Calculated properties

PET-OMat-S+D3(BJ) (machine-learned potential) predicts that a 2D sheet of HfSe2 (remark: without LO-TO splitting) has a highest-frequency Γ mode without LO–TO splitting of 222 cm⁻¹.

PBEsol predicts that WGePbO6 [P2, No. 3] (under an applied pressure of 1 GPa) has an a of 5.896 Å, a lattice parameter b of 4.968 Å, a length of lattice vector c of 5.896 Å, a crystallographic density D_x of 5.576 g cm⁻³, a mean nearest-neighbor separation of 1.795 Å and a minimum first-shell distance around O of 1.691 Å.

PET-OMAD-S (machine-learned potential) predicts that face-centered cubic Ir has an average volume per atom of 14 Å^3/atom. Measurements on Ir (Fm-3m) find a volume of 14.15 Å³/atom (diffraction).

GFN1-xTB (tight binding) gives GeSi5N8 [Pm, No. 6] (+1.5% (001) biaxial strain, out-of-plane dimension fixed) a CBM effective mass of 0.94 m₀.

PBE+U predicts that CoBi2TiO6 [C2/c, No. 15] has an average volume per atom of 13 Å^3/atom.

SevenNet-l3i5 (machine-learned potential) gives Sr2ZrTiO6 [I4/m, No. 87] a formation enthalpy of -3.2 eV per atom.

PET-OMat-S (machine-learned potential) gives CoPdSi2 [P21] (+3% uniaxial strain along [010]) an average volume per atom of 13 Å^3/atom.

r2SCAN predicts that LaCrO3 [Pm-3m] (remark: not the ground state) has a largest atomic spin magnetic moment of 2.714 Bohr magnetons. Measurements on LaCrO3 (Pnma) find an ordered moment of 2.45 μB (for Cr, 4.2 K).

r²SCAN+rVV10 gives tolbachite (CuCl2) a largest atomic spin magnetic moment of 0.551 Bohr magnetons. As measured, CuCl2 (C2/m) has an ordered moment of 0.5 μB (for Cu, at 2 K, by neutron diffraction, on a powder).

PET-MAD-S 1.6 (machine-learned potential) predicts that TaNbC2 [R-3m, No. 166] (-3% isotropic strain within the (0001) plane) has a min. optical phonon freq. at Γ (imag. as negative) of 105.9 cm⁻¹.

HSE06@PBE predicts that 2H-WSe2 [P63/mmc, No. 194] has a calculated band-gap energy of 1.3 eV. In experiments on it, the band gap is 1.22 eV (indirect).

PBEsol gives Cu2CoPtAl4 [Cmmm, No. 65] (+1% isotropic strain within the (100) plane) an a of 5.807 Å, a lattice parameter b of 11.90 Å, a length of lattice vector c of 2.994 Å, a crystallographic density D_x of 7.850 g cm⁻³, a mean nearest-neighbor separation of 2.528 Å and a minimum first-shell distance around Pt of 2.603 Å.

PBE predicts that SrMgCl4 [Cmc21, No. 36] (remark: without LO-TO splitting) has a highest-frequency Γ mode without LO–TO splitting of 301 cm⁻¹.

PBEsol gives TaNb2N3 [Cm, No. 8] an a of 7.651 Å, a lattice parameter b of 2.931 Å, a length of lattice vector c of 5.829 Å, a crystallographic density D_x of 10.62 g cm⁻³, a mean nearest-neighbor separation of 2.210 Å and a ∠(a, c) of the conventional cell of 102.2 deg.

PBE predicts that TiTaNbN3 [C2/m, No. 12] (remark: doubtful: it includes the strain energy of another functional's geometry) has a formation enthalpy of -1.2 eV per atom.

RPBE gives Nb3VN4 [P-6m2, No. 187] (remark: doubtful: it includes the strain energy of another functional's geometry) a formation enthalpy of -1.1 eV per atom.